Calculated properties

We ran HSE06 on MgZnC in F4̄3m and found that its calculated band gap is 1.47 eV.
When CoNiAl₄O₈ in F4̄3m is calculated with MACE-MPA-0 (machine-learned potential) (remark: not the ground state), the volume is 9.8 Å³/atom.
When SrPtAl₂ in P2₁/m is calculated with HSE06, the density of states within about 0.4 eV of the Fermi level is 0.398 states/eV per atom.
When MnSnSe4 in P2/m (spins 90° spiral) is calculated with HISS, the largest spin moment on one atom is 3.891 μB.
When Ge₂Bi₂S₅ in P3̄m1 ((0001) biaxial strain, ε_∥ = +2.4%, ε_⊥ = 0) is calculated with r2SCANh, the calculated band gap is 0.96 eV.
We ran r2SCAN-L on CaCrF6 in R-3 and found that its net magnetic moment is 0.25 μB/atom.
When La₂FeZnO₆ in R3̄ is calculated with r2SCAN, the lattice constant a is 5.574 Å, the lattice constant c is 13.31 Å, the density is 6.886 g/cm³ and the mean distance to the nearest neighbour is 2.041 Å.
When Pd6AgAl2 in Fmmm is calculated with HSE12, the calculated band gap is 0.00 eV.
We ran WC on Ba2IrAl in R3m (remark: doubtful: it includes the strain energy of another functional's geometry) and found that its formation energy is -0.35 eV/atom.
We ran r2SCAN on Y₂GdScS₆ in C2/m and found that its mean electron effective mass is 0.49 m_e.
We ran PET-OMat-S (machine-learned potential) on Fe₅Ga₃ in Cmmm (remark: doubtful: it relaxed to a cell whose proportions differ from the given one's by over 8%) and found that its volume is 12.4 Å³/atom.
When MgPb₂Sn₂Te₅ in R3m is calculated with PBEsol, the formation energy is -0.42 eV/atom.
We ran PBEsol on LiBrI₆ in R3̄m and found that its lowest optical phonon at the zone centre (negative if imaginary) is -30.29 cm⁻¹.
We ran PET-OMat-S (machine-learned potential) on HfPd₈ in I4/mmm (remark: without LO-TO splitting) and found that its highest zone-center phonon frequency is 192 cm-1.
When SnGe₃Si₁₀ in R3m ((0001) in-plane biaxial strain of -2%) is calculated with PBEsol, the volume is 20.8 Å³/atom.
When ordered Mg₀.₂Cd₀.₈S₀.₈Te₀.₂ in I4̄m2 is calculated with r2SCAN, the formation energy is -0.89 eV/atom.
We ran r2SCAN+D3(BJ) on Zr₂NbSe₂Te₄ in P3m1 (remark: doubtful) and found that its lattice constant c is 19.77 Å.
When davemaoite (monocalcium silicate) in Pm3̄m ((001) biaxial strain, ε_∥ = -2.25%, ε_⊥ = 0) is calculated with WC, the mean electron effective mass is 0.54 m_e.
We ran PBEsol on CrRh2Pb in I4/mmm and found that its net magnetic moment is 0.00 μB/atom.
We ran PBEsol on LaZn₄Ga₂ in Cmmm (under an applied pressure of 5 GPa) and found that its density of states within about 0.2 eV of the Fermi level is 0.295 states/eV per atom.
When Hf₂TiSe₆ in C2/m (-0.5% strain applied along the [010] axis) is calculated with rev-vdW-DF2, the volume is 23.7 Å³/atom.
When Hf₃VTe₈ in R3̄m is calculated with HSE06+D3(BJ) (remark: doubtful), the net magnetic moment is 0.12 μB/atom.
When Rh₃CuAl₄ in P4/mmm is calculated with PBEsol, the lowest optical phonon at the zone centre (negative if imaginary) is 94.01 cm⁻¹.
When Pt₅Pd₃ in R3̄m is calculated with HSE06, the calculated band gap is 0.00 eV.
When PtNi in Pmmn (+2% strain applied along the [001] axis) is calculated with PBEsol, the density of states within about 0.2 eV of the Fermi level is 1.569 states/eV per atom, the mean Fermi velocity is 2.481 10⁵ m/s, the spin polarisation near the Fermi level is -54.45 %, the largest spin moment on one atom is 0.734 μB, the magnetocrystalline anisotropy (positive for an easy axis) is 0.604 meV/atom and the magnetocrystalline anisotropy per volume (positive for an easy axis) is 7.453 MJ/m³. When unstrained Ni0.5Pt0.5 (alloy, Fm-3m) is measured, the ordered moment is 0.28 μB (for Ni, magnetic diffuse neutron scattering).
We ran PET-OMAD-S (machine-learned potential) on ordered Ga₀.₅In₀.₅Bi in Ama2 and found that its volume is 34.7 Å³/atom.
When LaSO in Cmce ((010) in-plane biaxial strain of -1.2%) is calculated with PBEsol+D3(BJ), the mean electron effective mass is 0.61 m_e.
When MgZn₅S₆ in C222 is calculated with r2SCAN, the mean electron effective mass is 0.21 m_e.
We ran PBEsol on RbLiCdSe₂ in I4̄m2 and found that its calculated band gap is 1.46 eV.
When HfZr₂CrC₄ in P1 (atomic ordering with P1 symmetry) is calculated with PBEsol, the volume is 11.7 Å³/atom.
When Pb₃P₂Se₆ in P3̄ is calculated with MS1, the calculated band gap is 1.01 eV.
We ran PBEsol on Cd₂WNbN₄ in P6̄m2 (under an applied pressure of 5 GPa) and found that its calculated band gap is 0.00 eV.